First-principles data

Calculations on MgZnGeO4 (Imma) with r2SCAN meta-GGA yield a heat of formation of -2.2 eV atom⁻¹.
With HSE06 hybrid DFT, we obtain for CdGa6W3Zn2 (#69) a heat of formation of 0.1 eV atom⁻¹.
With r2SCAN meta-GGA, we obtain for Ba4BrFN2 (#166) a heat of formation of -1.7 eV atom⁻¹.
With r2SCAN meta-GGA, we obtain for Lu2O2S (#164) a heat of formation of -3.5 eV atom⁻¹.
With optB86b-vdW, we obtain for Cd4S4SnTe (#160) (remark: doubtful: it includes the strain energy of another functional's geometry) a heat of formation of -0.5 eV atom⁻¹.
Calculations on Cu2Rh (#139) with r²SCAN+rVV10 yield a heat of formation of 0.1 eV atom⁻¹.
With vdW-DF, we obtain for Cl6HgPt (#12) a heat of formation of -0.8 eV atom⁻¹.
With DFT-LDA, we obtain for TaSn3S5Se3 (Pm) (remark: doubtful: it includes the strain energy of another functional's geometry) a heat of formation of -0.6 eV atom⁻¹.
With HSE06 hybrid DFT, we obtain for Co2FeSb (#139) (remark: doubtful: it relaxed to a cell whose proportions differ from the given one's by over 8%) a heat of formation of -0.2 eV atom⁻¹.
With DFT (PBEsol), we obtain for AsLaRh2Si (#107) a heat of formation of -1.1 eV atom⁻¹.
With mBEEF, we obtain for BeGeMgTe4 (#82) a heat of formation of -0.4 eV atom⁻¹.
Calculations on Ti6MoAlC4 (P-6m2) with SOGGA yield a heat of formation of -0.7 eV atom⁻¹.
With r2SCAN meta-GGA, we obtain for Ga2GdIr2 (#139) a heat of formation of -0.8 eV atom⁻¹.
Calculations on HgSeTeZn (#9) with HSE06 hybrid DFT yield a heat of formation of -0.5 eV atom⁻¹.
Calculations on Nb3Ti3Ge2Si (P-62m) with r²SCAN+D3(BJ)+SOC yield a heat of formation of -0.7 eV atom⁻¹.
Calculations on AlB2-type B2Mg (#191) with DFT-LDA yield a heat of formation of -0.1 eV atom⁻¹. Measurements on it find a formation enthalpy of -55.66 kJ/mol, or -0.1923 eV/atom (calorimetry).